DFT results

Measurements on PdSb (sudburyite, P63/mmc) find a density of 9.41 g/cm³ (calculated from X-ray cell).
Task: estimate the DFT-r2SCAN result for PdSb [F$\bar{4}$3m, cubic].
Answer: density 7.170 g/cm³, mean distance to the nearest neighbour 2.579 Å, lattice constant a 5.957 Å and shortest distance from Pd to another atom 2.579 Å

Q: What does DFT (LDA) give for a two-dimensional crystal of MgO?
A: The mean distance to the nearest neighbour is 2.012 Å, the height between the outermost atoms is 2.173 Å, the lattice constant a is 2.845 Å and the mean distance from the Mg site to its 5 nearest neighbours is 2.035 Å.

Q: What does non-SCC DFTB+LJ (tight binding) give for h-BN (-2.4% uniaxial strain along [1-100], other dimensions held) (remark: doubtful)?
A: The hole mass (harmonic mean over directions) is 0.907 m_e.

Q: What does HSE06@PBE give for Ga$_5$AlP$_6$ [Cm, monoclinic]?
A: The theoretical band gap is 2.3 eV.

Q: What does DFT-PBEsol give for hexagonal NbB$_2$ (at 2.5 GPa)?
A: The density of states within about 0.2 eV of the Fermi level is 0.339 states/eV per atom and the mean Fermi velocity is 8.224 10⁵ m/s.

Task: estimate the SevenNet-0+D3(BJ) (machine-learned potential) result for SrAl$_2$HfO$_6$ [Imm2, orthorhombic].
Answer: volume 10 Å³ per atom

Task: estimate the optB88-vdW result for CrNbN$_2$ [P$\bar{6}$m2, hexagonal].
Answer: theoretical band gap 0.0 eV

Q: What does DFT (LDA) give for tolbachite (CuCl$_2$)?
A: The net moment is 0.0 μB per atom.

Q: What does optB88-vdW give for NiAu [R$\bar{3}$m, rhombohedral] (-3% biaxial strain in the (0001) plane)?
A: The density of states within about 0.2 eV of the Fermi level is 1.179 states/eV per atom, the mean Fermi velocity is 3.046 10⁵ m/s, the spin polarisation near the Fermi level is -63.45 % and the largest spin moment on one atom is 0.400 μB.

Task: estimate the MACE-MPA-0+D3(BJ) (machine-learned potential) result for Zn$_2$SbI [P3m1, trigonal].
Answer: lowest optical phonon at the zone centre (negative if imaginary) 26.20 cm⁻¹

Q: What does DFT-PBE give for Si15C [Amm2]?
A: The energy of formation is 0.1 eV per atom.

When unstrained Zr3GeO8 (I-42m) is measured, a = 5.005, c = 10.55 Å (neutron diffraction).
Task: estimate the DFT-PBE result for Zr3GeO8 [I-42m] (-1% uniaxial strain along [100]).
Answer: lattice constant c 10.58 Å, density 5.896 g/cm³, mean distance to the nearest neighbour 1.958 Å, shortest distance from Zr to its first shell of neighbours 2.046 Å and longest distance from Zr to its first shell of neighbours 2.224 Å

Q: What does DFT-PBEsol give for CoPt$_3$Ge$_2$Si$_2$ [P4mm, tetragonal]?
A: The density is 12.32 g/cm³, the mean distance to the nearest neighbour is 2.457 Å, the lattice constant a is 4.764 Å, the lattice constant c is 5.020 Å and the mean distance from the Pt site to its 10 nearest neighbours is 2.691 Å.

In experiments on GeO2 (P42/mnm) at ambient pressure, the C33 is 599.4 GPa (single crystal, ultrasonics). In experiments on GeO2 (rutile structure, P42/mnm) at ambient pressure, the C44 is 161.5 GPa (298 K).
Task: estimate the DFT-r2SCAN result for rutile GeO$_2$ [P4$_2$/mnm, tetragonal] (at 5 GPa).
Answer: elastic constant C33 614.6 GPa and elastic constant C44 166.9 GPa

Task: estimate the GFN1-xTB (tight binding) result for ordered Sn$_{0.25}$Si$_{0.75}$ [R3m, rhombohedral] (+1% uniaxial strain along [11-20]).
Answer: lowest optical phonon at the zone centre (negative if imaginary) 56.74 cm⁻¹

Q: What does revPBE give for Cu2F3 [R-3c]?
A: The net moment is 0.2 μB per atom.